With SevenNet-l3i5 (machine-learned potential), we obtain for the (11-20) surface of In5PAs4 (space group R3m) (8.6 Å film) a surface energy of 0.44 J m⁻².
With PBEsol, we obtain for neutral V$_{\mathrm{Ni}}$ in Ni$_4$CuAl$_5$ (space group P4/m) (30-site supercell, all Δμ = 0 relative to the elemental phases) an E$_f$ of 1.15 eV.
Calculations on a neutral Se vacancy (next to 3 Ga) in a sheet of InGaSe2 (48-atom cell) with PBEsol yield a thickness d from the bottommost to the topmost atom of 3.693 Å, an average outward breathing displacement of the defect's nearest neighbours of -0.174 Å and a maximum host-atom displacement Δr$_{max}$ of 0.407 Å.
With HSE06@PBE, we obtain for the (010) surface of In2AlAs3 (space group Imm2) (12.6 Å film) an ionisation energy of 5.30 eV.
Calculations on a (110)-oriented B2 PdCu surface (10.7 Å thick) with PBE yield a nearest-neighbor distance averaged over all atoms of 2.596 Å, a slab thickness d between the centres of the outermost atoms of 8.495 Å and a shortest nearest-neighbor distance of 2.587 Å.
With LDA, we obtain for a (110)-oriented CuSnP$_2$ surface (space group I$\bar{4}$2d) (3.9 Å thick) (remark: doubtful: it includes the strain energy of another functional's geometry) a surface energy of 0.86 J m⁻².
With PBE, we obtain for a neutral N vacancy (next to 2 Sc and 4 Ti) in ScTiN2 (space group Pmmn) (32-atom cell, from the pure elements) an E$_f$ of 3.13 eV.
With PBEsol, we obtain for a (110)-oriented rock-salt nickel(II) oxide surface (4.4 Å thick) (remark: not the ground state; doubtful) a magnetization M of 0.06 Bohr magnetons per atom.
Calculations on a (001)-oriented cubic copper diselenide surface (12.1 Å thick) with r2SCAN yield a density of states N(E) averaged over approximately E$_F$ ± 0.2 eV of 0.562 states/eV per atom.
With PBE, we obtain for Fe$_2$TeSO$_8$F$_2$ (space group C2) (remark: not the ground state) a maximum atom-resolved spin moment of 4.209 μB.
With PBE, we obtain for Sc$_2$AlN$_3$ (space group P$\bar{3}$m1) a volume of 10.5 Å³/atom.
With PBEsol, we obtain for neutral V$_{\mathrm{Sb}}$ (site 2 of 2) in In$_5$P$_3$Sb$_2$ (space group Cm) (30-site supercell, all Δμ = 0 relative to the elemental phases) (remark: doubtful) an E$_f$ of 1.86 eV.
Calculations on a freestanding sheet of chromium(III) bromide (CrBr$_3$) (space group R$\bar{3}$) (1L nanosheet) with LDA yield a CBM depth below vacuum of 4.84 eV.
Calculations on a (100)-oriented CsCNS surface (space group Pnma) (7.9 Å thick) with PBE0@PBE yield a calculated energy band gap of 5.76 eV.
Calculations on a (11$\bar{2}$0)-oriented Ga$_5$P$_3$As$_2$ surface (space group R3m) (3.9 Å thick) with LDA yield a CBM depth below vacuum of 3.89 eV.
Calculations on Zn$_5$SeTe$_4$ (space group I$\bar{4}$) with PBE yield a m$_e$* of 0.09 m₀.
Calculations on Cd$_3$ZnTe$_4$ (space group Amm2) with r2SCAN yield an a-axis lattice constant of 4.550 Å, a cell parameter along the b axis of 9.123 Å, a unit-cell parameter c of 12.92 Å, a volumetric mass density of 5.656 g/cm3, a nearest-neighbor distance averaged over all atoms of 2.747 Å and an average bond length from Te to its 4 closest atoms of 2.794 Å.
With PBEsol, we obtain for orthorhombic ZnSiN2 (space group Pna21) a volumetric mass density of 4.918 g/cm3, a nearest-neighbor distance averaged over all atoms of 1.814 Å, an a-axis lattice constant of 5.237 Å, a cell parameter along the b axis of 6.235 Å, a unit-cell parameter c of 5.025 Å and an average bond length from Zn to its 4 closest atoms of 2.034 Å. Experiment gives it a = 5.246, b = 6.28, c = 5.022 Å (powder XRD, on the paper's own axes).
With HSE06, we obtain for Al$_8$Se$_7$S (space group Pm) a calculated largest eigenvalue gap in the neighborhood of the Fermi level of 1.888 eV and a calculated gap between the highest occupied and lowest unoccupied levels of 1.888 eV.
Calculations on neutral In$_{\mathrm{i}}$ in InAlN$_2$ (space group Pmn2$_1$) (32-site supercell, all Δμ = 0 relative to the elemental phases) with LDA (remark: doubtful: it includes the strain energy of another functional's geometry) yield an E$_f$ of 6.48 eV.
With LAK, we obtain for N substituting for O (site 3 of 4) in ScInSi2O7 (space group C2) (14.3% N) a net spin magnetization integrated over the cell of 1 μB and a maximum atom-resolved spin moment of 0.572 μB.
Calculations on Y$_4$HfZr$_3$O$_{14}$ (space group R$\bar{3}$m) with SevenNet-l3i5 (machine-learned potential) yield a volume of 13.5 Å³/atom.
Calculations on a (010)-oriented Al$_4$P$_3$As surface (space group Cm) (3.9 Å thick) with rSCAN (remark: doubtful: it includes the strain energy of another functional's geometry) yield a surface energy of 0.77 J m⁻².
Calculations on a sheet of 3R-MoSe2 (space group R3m) (3 layers) with LDA (remark: doubtful) yield an ionisation energy of 5.27 eV.
Calculations on a (100)-oriented W$_3$Ge$_2$Si$_4$ surface (space group Fmm2) (9.2 Å thick) with SevenNet-0 (machine-learned potential) yield a surface energy of 1.01 J m⁻².
Calculations on a freestanding sheet of SnCuO$_2$ (space group P4mm) (2 ML) with LDA (remark: doubtful) yield a density of states N(E) averaged over approximately E$_F$ ± 0.2 eV of 0.414 states/eV per atom.
With PBE, we obtain for Ni2GaAs (space group Pmn21) a density of states N(E) averaged over approximately E$_F$ ± 0.2 eV of 0.392 states/eV per atom.
With PBEsol, we obtain for a (010)-oriented Ni$_2$GeSi surface (space group P2$_1$/m) (6.9 Å thick) a calculated energy band gap of 0.00 eV.
With r2SCAN, we obtain for CaMnBi2 (space group P4/nmm) (remark: not the ground state) a magnetization M of 1.09 Bohr magnetons per atom.
With SCC-DFTB+LJ (tight binding), we obtain for neutral V$_{\mathrm{C}}$ (site 1 of 2) in carbon (C) (space group C2/m) (cell size N$_{atoms}$ = 36) (remark: doubtful: the moment doesn't fit the electron count, so bands are partly filled on this k-mesh) a calculated gap between the highest occupied and lowest unoccupied levels of 0.000 eV.
With PBEsol, we obtain for Mn$_2$NiAu (space group P4/mmm) a density of states N(E) averaged over approximately E$_F$ ± 0.2 eV of 0.708 states/eV per atom, a ⟨v$_F$⟩ of 4.351 10⁵ m/s, an electron spin polarization in an energy window around E$_F$ of -50.10 % and a maximum atom-resolved spin moment of 3.592 μB.
Calculations on a (100)-oriented LaSH surface (space group P4/nmm) (12.2 Å thick) with PBE yield a surface energy of 0.90 J m⁻².